Calculations on CdZnSeTe [Pm, monoclinic] (-1% biaxial strain parallel to (001)) with HSE06@PBE yield a calculated smallest valence-to-conduction band gap at the same k-point of 1.347 eV.
Calculations on a 2D form of NiSnO₂Cl₂ (uniaxially strained by -0.75% along a shortest lattice vector) with HSEsol yield a calculated energy band gap of 1.70 eV.
With PET-MAD-S 1.6 (machine-learned potential), we obtain for Zr2TaNb2N5 [R3m] a softest optical mode frequency at q = 0 (negative if unstable) of 83.06 1/cm.
As measured, CoCr2O4 (Fd-3m) has a volume of 10.34 Å³/atom (diffraction). With PET-OMat-S (machine-learned potential), we obtain for CoCr₂O₄ [F4̄3m, cubic] a V/N of 10.9 Å^3/atom.
Calculations on Ga₃P₂As [P3m1, trigonal] with LDA yield a bulk modulus B of 85 GPa.
Calculations on Sn5Ge7Si4 [P3m1] with LDA+SOC (remark: doubtful: it includes the strain energy of another functional's geometry) yield a formation energy of 0.11 eV per atom.
Calculations on Cd₃S₂Se [P3̄m1, trigonal] with LDA yield a formation energy of -0.54 eV per atom.
With SCAN, we obtain for beta-AlNi a mean density of states in a window of roughly ±0.2 eV centred on EF of 0.396 states/eV per atom and an average electron speed at the Fermi level of 7.609 10⁵ m/s.
With HSE06@PBE, we obtain for YAlO3 [R-3c] (-0.5% biaxial strain in the (0001) plane) a calculated smallest valence-to-conduction band gap at the same k-point of 7.116 eV.
With MACE-MPA-0 (machine-learned potential), we obtain for BaPbZr₂O₆ [Pmm2, orthorhombic] a GH of 64.74 GPa, a modulus of elasticity (Hill average) of 167.8 GPa, a Voigt-Reuss-Hill Poisson ratio ν_VRH of 0.296, a speed of sound (longitudinal, polycrystalline) of 5.759 km/s, a transverse wave speed cT in a polycrystalline solid of 3.099 km/s and a θD from elastic constants of 414.5 K.
Calculations on Ga₃NO₃ [P6₃/m, hexagonal] ((101̄0) biaxial strain, ε∥ = +2.4%, ε⊥ = 0) with GFN1-xTB (tight binding) yield an energy relative to the unstrained structure of 9.977 meV/atom and a mean in-plane stress (negative in compression) of 4.514 GPa.
With PBE, we obtain for a 2D form of SnWS₃Se (remark: doubtful) a vacuum work function of 5.49 eV.